Computed values

Calculations on NaLiSrSiO₄ (space group #82) (ε_biax = -1% in the (001) plane) with DFT-HSE06 yield a calculated band gap of 6.47 eV.
With GW (G0W0 from HSE06), we obtain for Ba2CdB2O6 (space group C2/m) (+3% uniaxial strain along [010], other dimensions held) a calculated band gap of 5.79 eV.
With DFT-HSE06, we obtain for Ga₂AlBSb₄ (space group #121) a calculated band gap of 1.02 eV.
With r2SCAN+D3(BJ), we obtain for Na3WO3F3 (space group R3) a calculated band gap of 5.07 eV.
With PBEsol+DMFT, we obtain for cubic perovskite BaNbO₃ (at a pressure of 10 GPa) a calculated band gap of 0.00 eV.
Calculations on Be2Zn2STe3 (space group P-4m2) with DFT-HSE06 yield a calculated band gap of 2.21 eV.
With DFT-HSE06, we obtain for Y₃Sb₂Te (space group #164) a calculated band gap of 0.00 eV.
In experiments on MgTe (F-43m), the band gap is 3.4 eV (zincblende, direct, low temperature). Calculations on zinc-blende magnesium telluride with TASK yield a calculated band gap of 4.37 eV.
In experiments on SiO2 (amorphous, fused silica), the band gap is 8.9 eV. Calculations on silicon dioxide (SiO₂) (space group #14) with DFT-HSE06 yield a calculated band gap of 7.38 eV.
Calculations on scheelite SrWO4 (space group I41/a) with DFT-r2SCAN yield a calculated band gap of 4.97 eV.
With r2SCANh, we obtain for NaCd₂InSe₃S (space group #8) a calculated band gap of 2.07 eV.
With r2SCAN-L, we obtain for AgCu₃Ga₂ (space group #156) a calculated band gap of 0.00 eV.
With DD-RSH-CAM, we obtain for sodium gallate (NaGaO₂) (space group #166) (biaxially strained by +3% in the (0001) plane, cell otherwise fixed) a calculated band gap of 6.25 eV.
Measurements on CaMoO4 (I41/a) find a band gap of 3.87 eV (powder, optical band gap). Calculations on powellite (calcium molybdate) with DFT-HSE06 yield a calculated band gap of 4.89 eV.
Calculations on NiSn₄ (space group #139) (biaxially strained by +2.4% in the (001) plane, cell otherwise fixed) with SCAN yield a calculated band gap of 0.00 eV.
In experiments on unstrained AlAs (F-43m), the band gap is 2.16 eV (298 K). Calculations on B8 aluminum arsenide (+2% [0001] uniaxial strain, lateral dimensions fixed) with DFT (LDA) yield a calculated band gap of 0.00 eV.
Calculations on CaCuGe (space group P-6m2) with HISS yield a calculated band gap of 0.00 eV.
Calculations on BaSr3Mg2P4 (space group Cm) with ωB97X yield a calculated band gap of 6.37 eV.
Calculations on Ba₂RuInO₆ (space group #225) with B1WC (remark: not the ground state) yield a calculated band gap of 2.07 eV.
Calculations on ordered In₀.₂₅Al₀.₇₅As₀.₅Sb₀.₅ (space group #160) (ε_biax = -3% in the (0001) plane) with DD-r2SCANH yield a calculated band gap of 1.32 eV.
With rVV10, we obtain for W4S5Se3 (space group P3m1) (at 0.5 GPa) a calculated band gap of 0.54 eV.
With HISS, we obtain for Be₅Hf (space group #191) a calculated band gap of 0.00 eV.
Calculations on GdY₃O₄F₄ (space group #8) with DFT-HSE06 yield a calculated band gap of 6.52 eV.
With DFT-r2SCAN, we obtain for ordered Cd₀.₇₅Hg₀.₂₅S₀.₂₅Te₀.₇₅ (space group #6) (at a pressure of 3 GPa) a calculated band gap of 0.63 eV.
Calculations on La₆Cu₃Ni (space group #38) (+1% [010] uniaxial strain, lateral dimensions fixed) with DFT-HSE06 yield a calculated band gap of 0.00 eV.
When MgZn2O3 (alloy, P63mc) is measured, the band gap is 3.99 eV (film, optical transmission). With WC, we obtain for MgZn2O3 (space group Immm) a calculated band gap of 1.79 eV.
With HISS, we obtain for Ni₃Pd₃In₂Sn₄ (space group #44) a calculated band gap of 0.00 eV.
With DFT-PBEsol, we obtain for TiAl₂ (space group #65) (+6.75% [100]/[001] shear strain) a calculated band gap of 0.00 eV.
With DFT-r2SCAN, we obtain for silicon disulfide (SiS₂) (space group #33) (ε_biax = +0.75% in the (001) plane) a calculated band gap of 3.50 eV.
When Al4C3 (R-3m) is measured, the band gap is 2.3 eV (single crystal, optical absorption). Calculations on rhombohedral aluminium carbide with DSH yield a calculated band gap of 2.33 eV.
Calculations on CdZn₂S₂Se (space group #21) with DD-PBE0 yield a calculated band gap of 1.74 eV.
With HSE03, we obtain for Al₂BAs₃ (space group #44) (biaxially strained by +1% in the (100) plane, cell otherwise fixed) a calculated band gap of 1.26 eV.